Mo3TaS8 (P-6m2), +4.5% (0001) biaxial strain; PBE+D3(BJ); lattice constant a 3.332 Å; lattice constant c 23.74 Å; density 5.277 g/cm³; mean distance to the nearest neighbour 2.451 Å; shortest distance from Mo to its first shell of neighbours 2.443 Å; longest distance from Mo to its first shell of neighbours 2.445 Å
hexagonal boron nitride, -1.2% (0001) biaxial strain; GW (G0W0@PBE); calculated smallest direct gap 5.320 eV [experimental value: BN (hexagonal (layered), P63/mmc): smallest direct gap 6.42 eV (film, 300 K, photocurrent excitation spectroscopy)]
PbAg (Pm-3m); EAM (force field); bulk modulus 67 GPa
GaInTeSe (P2/m); r²SCAN; density of states within about 0.4 eV of the Fermi level 0.345 states/eV per atom